Computed values

Zr2GeO2 (space group P-1, triclinic) / DFT-r2SCAN / average volume per atom 15.5 Å³/atom
Ti2Ni3Bi3 (space group P4/mmm, tetragonal) / r2SCAN+rVV10 / average volume per atom 19.8 Å³/atom
post-perovskite MgGeO3 (space group Cmcm, orthorhombic) / DFT-r2SCAN / average volume per atom 9.1 Å³/atom [experimental value: MgGeO3 (C2/c): volume 10.88 Å³/atom (293 K, diffraction)]
Cr2RuSb6 (space group P2_1/c, monoclinic) / r2SCAN+rVV10 / average volume per atom 22.3 Å³/atom